1. α′-Ag3In (Pm-3m): PBE density 9.582 g/cm³, mean distance to the nearest neighbour 2.995 Å, lattice constant a 4.235 Å, shortest distance from Ag to another atom 2.995 Å; vs experiment: a = 4.144 Å (diffraction)
2. rhombohedral Mg2GeSnO6 (R3, #146): r2SCAN density 5.333 g/cm³, mean distance to the nearest neighbour 1.950 Å, lattice constant a 5.115 Å, lattice constant c 13.85 Å, mean distance from the Sn site to its 6 nearest neighbours 2.068 Å
3. half-Heusler MgAuSn (F-43m, #216), uniaxial strain ∥ [110]: +2.4%: PBEsol density 8.459 g/cm³, mean distance to the nearest neighbour 2.773 Å, shortest distance from Sn to its first shell of neighbours 2.776 Å, longest distance from Sn to its first shell of neighbours 2.802 Å, mean transverse strain -0.715 %
4. tetragonal PrNi2Sb2 (I4/mmm, #139): PBE (remark: not the ground state) density 8.091 g/cm³, mean distance to the nearest neighbour 2.691 Å, lattice constant a 4.362 Å, lattice constant c 10.82 Å, mean distance from the Sb site to its 5 nearest neighbours 2.594 Å